According to r²SCAN, MnCoB3 (space group No. 63) has a net magnetic moment of 0.00 μB/atom.

According to r²SCAN, La8CoSn2 (space group No. 12) has a net magnetic moment of 0.00 μB/atom.

According to r²SCAN, Nb2CoGa3 (space group P63/mmc) has a net magnetic moment of 0.00 μB/atom.

According to r²SCAN, Rb3Ca2PuO6 (space group C2/m) has a net magnetic moment of 0.00 μB/atom.

At the r²SCAN level, Ti5MoAl2 (space group I4/mmm) shows a net magnetic moment of 0.00 μB/atom.

At the r²SCAN+U level, Sr2NiPaO6 (space group C2/m) shows a net magnetic moment of 0.10 μB/atom.

At the r²SCAN level, EuMgF4 (space group No. 63) shows a net magnetic moment of 1.17 μB/atom.

According to r²SCAN, Hf3Mn2Ga4 (space group C2/m) has a net magnetic moment of 0.00 μB/atom.

According to r²SCAN+U, MnFeO(BO3) (space group No. 62) has a net magnetic moment of 0.00 μB/atom.

According to r²SCAN, Cr2NiB2 (space group P4/mbm) has a net magnetic moment of 0.00 μB/atom.

At the r²SCAN level, KGdCuS3 (space group Cmcm) shows a net magnetic moment of 0.00 μB/atom.

At the r²SCAN level, YCo2B2 (space group C2/c) shows a net magnetic moment of 0.00 μB/atom.

According to r²SCAN, Mg3VRh4 (space group No. 123) has a net magnetic moment of 0.00 μB/atom.

At the r²SCAN+rVV10 level, CeY2In3Te6 (space group No. 12) shows a net magnetic moment of 0.08 μB/atom.

At the r²SCAN+U level, Cs2KNpF6 (space group No. 166) shows a net magnetic moment of 0.40 μB/atom.

According to r²SCAN, CrMn2Ni (space group P4/mmm) has a net magnetic moment of 1.35 μB/atom.

According to r²SCAN, Ba4Y2Cu5PdO14 (space group Pmmm) has a net magnetic moment of 0.03 μB/atom.

At the r²SCAN+rVV10 level, NiV2Se6 (space group No. 12) shows a net magnetic moment of 0.00 μB/atom.

According to r²SCAN, C15 ZrZn2 (space group Fd-3m) has a net magnetic moment of 0.37 μB/atom. Measurements on it find a saturation moment per atom of 0.0567 μB.

According to r²SCAN, KBeMnSe3 (space group No. 63) has a net magnetic moment of 0.00 μB/atom.

According to r²SCAN, Mn3PdN antiperovskite has a net magnetic moment of 0.00 μB/atom.

According to r²SCAN, LaY2PuS4 (space group No. 10) has a net magnetic moment of 0.00 μB/atom.

At the r²SCAN level, CrMoN2 (space group No. 194) shows a net magnetic moment of 0.00 μB/atom.

At the r²SCAN level, Y2Mg6Zr (space group P6/mmm) shows a net magnetic moment of 0.05 μB/atom.

At the r²SCAN level, KNpMoO6 (space group No. 163) shows a net magnetic moment of 0.22 μB/atom.

At the r²SCAN+rVV10 level, Ba2TiAs3 (space group No. 63) shows a net magnetic moment of 0.00 μB/atom.

According to r²SCAN, VAu5 (space group Cmmm) has a net magnetic moment of 0.00 μB/atom.

According to r²SCAN, CrFe (space group No. 129) has a net magnetic moment of 1.35 μB/atom. In the lab, Fe0.5Cr0.5 (alloy, Im-3m) shows a saturation moment per atom of 0.93 μB (saturation magnetisation at 0 K).

According to r²SCAN, AcPuN2Br (space group No. 11) has a net magnetic moment of 0.00 μB/atom.

At the r²SCAN level, LaMnSbO (space group No. 129) shows a net magnetic moment of 0.00 μB/atom.

At the r²SCAN+U level, Ni2FeTi3(PO4)6 (space group No. 146) shows a net magnetic moment of 0.00 μB/atom.

According to r²SCAN+U, BiMn2O2(PO4) (space group No. 62) has a net magnetic moment of 0.00 μB/atom.